First-principles data

PW91 run on NaCdO2 (space group R-3m) (remark: doubtful) finished: density of states N(E) averaged over approximately E_F ± 0.4 eV = 0.930 states/eV per atom
r²SCAN run on (001) η-Sn₄Au surface (space group Ccce), 13.1 Å thick layer finished: density of states N(E) averaged over approximately E_F ± 0.2 eV = 0.475 states/eV per atom
GGA-PBE run on Ru₂YSi₂ (space group I4/mmm), hafnium incorporated on the yttrium sublattice, 1 in every 5 substituted finished: density of states N(E) averaged over approximately E_F ± 0.4 eV = 0.459 states/eV per atom
PET-OMat-S+D3(BJ) (machine-learned potential) run on (100) ordered Si₀.₅Ge₀.₅O₂ surface (space group P2₁), 4.3 Å thick layer finished: surface energy σ = 0.58 J/m²
SevenNet-l3i5 (machine-learned potential) run on Mg4ZnO5 (space group I4/m), (110) surface, 18.9 Å film finished: surface energy σ = 1.45 J/m²
GGA-PBE run on (001) baddeleyite-type titanium(IV) oxide surface (space group P2₁/c), 7.5 Å thick layer finished: IP = 7.64 eV; vs experiment: TiO2 (P42/mnm): ionisation energy = 7.57 eV (single crystal, (001) face, UPS work function plus XPS valence-band edge)
GGA-PBEsol run on hexagonal trilithium antimonide (space group P6₃/mmc), neutral antimony self-interstitial, calculated in a cell of 24 atoms finished: maximum displacement of a host atom from its unrelaxed position = 2.273 Å
vdW-DF-cx run on WMoSe2Te2 (space group P-6m2) finished: theoretical largest E_g near the Fermi energy = 0.672 eV, theoretical electronic gap between occupied and empty levels = 0.672 eV
GGA-PBEsol run on SnMgNa₂ (space group P6₃/mmc), neutral sodium vacancy, +1.5% biaxial strain in the (0001) plane, 32-atom supercell finished: mean outward relaxation of the nearest neighbours around the defect = -0.155 Å, maximum displacement of a host atom from its unrelaxed position = 0.532 Å
PBE+D3(BJ) run on Nb₂TaSe₆ (space group C2/m), 2D form, 1 ML finished: density of states N(E) averaged over approximately E_F ± 0.2 eV = 0.657 states/eV per atom
GGA-PBE run on CdAl₂, (100) slab, ~9 Å thick ({110} of the parent cubic lattice), outermost Cd replaced by In finished: mean nearest-neighbour (NN) spacing = 2.815 Å, thickness between the outermost atoms = 7.514 Å, nearest-neighbour distance from a substitution site to the rest of the slab = 3.032 Å
r²SCAN run on (10-11) AlAg surface (space group R-3m), 5.1 Å thick layer (remark: doubtful: it includes the strain energy of another functional's geometry) finished: surface energy σ = 0.90 J/m²
r²SCAN run on sodium orthothiostannate (Na₄SnS₄) (space group P-42₁c), (001) slab, 13.9 Å thick layer (remark: doubtful: it includes the strain energy of another functional's geometry) finished: surface energy σ = 0.43 J/m²
AM05 run on Sn₂SiGe₃ (space group P3m1), neutral silicon vacancy (next to 4 Sn), 36-atom cell, μ_i = μ_i(pure element) (remark: doubtful: it includes the strain energy of another functional's geometry) finished: defect formation energy = 1.00 eV
GGA-PBE run on Al₂CaSi₂, (11-20) slab, ca. 8 Å thick finished: CBM depth below vacuum = 3.49 eV
PET-OMAD-S+D3(BJ) (machine-learned potential) run on β-gallium monosulfide, 2D form, 3-layer stack finished: cleavage energy = 0.46 J/m²
HSE06@PBE run on boron nitride (BN) (space group P-6m2), 2D form, 2-layer stack (remark: doubtful) finished: CBM depth below vacuum = 0.96 eV; vs experiment: BN (cubic, F-43m): electron affinity = -0.3 eV
GGA-PBE run on ordered Cu₂Sb₀.₅As₀.₅ (space group P4mm), neutral copper-on-arsenic antisite, calculated in a cell of 24 atoms finished: mean outward relaxation of the nearest neighbours around the defect = -0.022 Å, maximum displacement of a host atom from its unrelaxed position = 0.144 Å
GGA-PBE run on ordered Cd₀.₂₅Hg₀.₇₅S₀.₅Te₀.₅ (space group Cmm2) finished: volume = 31.5 Å3/atom
GGA-PBE run on SnPt2S3Se3, neutral S vacancy (site 3 of 3) in a sheet, 27-atom cell (remark: doubtful) finished: IP = 4.70 eV
r²SCAN run on (110) NiFeP₄ surface (space group P2/m), 7.5 Å thick layer (remark: doubtful) finished: work function = 5.31 eV
PET-OMAD-S (machine-learned potential) run on (0001) rhombohedral elemental antimony surface (space group R-3m), 14.7 Å thick layer finished: surface energy σ = 0.28 J/m²
GGA-PBEsol run on Pb₂Mg (space group P-6m2) finished: volume = 27.3 Å3/atom
GGA-PBE run on ordered YSc₀.₅Al₁.₅N₃ (space group Pmmm) finished: formation energy per atom = -1.12 eV/atom